ScHgOSe (space group C2/m, #12); DFT-r2SCAN (remark: without LO-TO splitting); maximum zone-center phonon frequency (no LO-TO splitting) 581 cm-1
W4Nb3 (space group R-3m); DFT-PBEsol (remark: without LO-TO splitting); maximum zone-center phonon frequency (no LO-TO splitting) 245 cm-1
Co4Si (space group I4/m), -1% uniaxial strain along [001]; DFT-PBEsol (remark: without LO-TO splitting); maximum zone-center phonon frequency (no LO-TO splitting) 333 cm-1
AlRhMoNb (space group P4mm, #99); DFT-PBEsol (remark: without LO-TO splitting); maximum zone-center phonon frequency (no LO-TO splitting) 332 cm-1
Cu3Au-type Mn$_{3}$Ge, +2% equibiaxial strain in (001), other strain components zero; PET-OMat-S (machine-learned potential) (remark: without LO-TO splitting); maximum zone-center phonon frequency (no LO-TO splitting) 282 cm-1
PtCu3 (space group R-3m); PET-OMat-S (machine-learned potential) (remark: without LO-TO splitting); maximum zone-center phonon frequency (no LO-TO splitting) 247 cm-1
GePb$_{2}$Te$_{3}$ (space group P-3m1, #164), under 4 GPa; DFT (LDA) (remark: without LO-TO splitting); maximum zone-center phonon frequency (no LO-TO splitting) 158 cm-1
Al$_{2}$CuAg (space group I4/mmm, #139); DFT-PBEsol (remark: without LO-TO splitting); maximum zone-center phonon frequency (no LO-TO splitting) 287 cm-1
AuAg3 (space group I4/mmm), -2% biaxial strain in the (001) plane; DFT-r2SCAN (remark: without LO-TO splitting); maximum zone-center phonon frequency (no LO-TO splitting) 158 cm-1
ThCr2Si2-type Co$_{2}$SrSi$_{2}$ (space group I4/mmm, #139); PET-OMat-S (machine-learned potential) (remark: without LO-TO splitting); maximum zone-center phonon frequency (no LO-TO splitting) 382 cm-1
TlMgRbF$_{4}$ (space group I4mm, #107), +2.4% equibiaxial strain in (001), other strain components zero; DFT-PBEsol (remark: without LO-TO splitting); maximum zone-center phonon frequency (no LO-TO splitting) 443 cm-1
Ni$_{5}$Ti (space group Cmmm, #65); HISS (remark: without LO-TO splitting); maximum zone-center phonon frequency (no LO-TO splitting) 284 cm-1
Hg$_{3}$MgS$_{3}$Te (space group Pmn2$_{1}$, #31); PET-OMat-S+D3(BJ) (machine-learned potential) (remark: without LO-TO splitting); maximum zone-center phonon frequency (no LO-TO splitting) 348 cm-1
InAlN2 (space group R3m); DFT-PBEsol (remark: without LO-TO splitting); maximum zone-center phonon frequency (no LO-TO splitting) 769 cm-1
AlGaAsSb (space group Pmc2$_{1}$, #26); DFT-PBEsol (remark: without LO-TO splitting); maximum zone-center phonon frequency (no LO-TO splitting) 347 cm-1
Rh$_{4}$TiAl$_{3}$ (space group P4/mmm, #123), lattice fixed to that of Mg$_{3}$TiRh$_{4}$; DFT-PBEsol (remark: without LO-TO splitting); maximum zone-center phonon frequency (no LO-TO splitting) 333 cm-1
ZnAu$_{2}$AgBa (space group I-4m2, #119); DFT-HSE06 (remark: without LO-TO splitting); maximum zone-center phonon frequency (no LO-TO splitting) 121 cm-1
MgLiRbTe$_{2}$ (space group I-4m2, #119); PET-OMAD-S (machine-learned potential) (remark: without LO-TO splitting); maximum zone-center phonon frequency (no LO-TO splitting) 317 cm-1
B$_{2}$AsN (space group P-4m2, #115), +1.5% equibiaxial strain in (001), other strain components zero; rev-vdW-DF2 (remark: without LO-TO splitting); maximum zone-center phonon frequency (no LO-TO splitting) 816 cm-1
strontium orthostannate (space group Cmce, #64), (100) biaxial strain, ε = -1%; DFT-r2SCAN (remark: without LO-TO splitting); maximum zone-center phonon frequency (no LO-TO splitting) 775 cm-1
gallium telluride (space group R-3m, #166); DFT (LDA) (remark: without LO-TO splitting); maximum zone-center phonon frequency (no LO-TO splitting) 290 cm-1 [experiment: GaTe (monoclinic layered, C2/m): highest zone-centre phonon = 283 cm⁻¹ (single crystal, 300 K, micro-Raman)]
Ti3Mn2Fe (space group P4/mmm), -3% biaxial strain in the (001) plane; DFT-r2SCAN (remark: doubtful; without LO-TO splitting); maximum zone-center phonon frequency (no LO-TO splitting) 327 cm-1
CoAl2 (space group Fm-3m); DFT-r2SCAN (remark: without LO-TO splitting); maximum zone-center phonon frequency (no LO-TO splitting) 332 cm-1
In$_{2}$Mg$_{2}$O$_{5}$ (space group R3m, #160); MACE-MPA-0 (machine-learned potential) (remark: without LO-TO splitting); maximum zone-center phonon frequency (no LO-TO splitting) 643 cm-1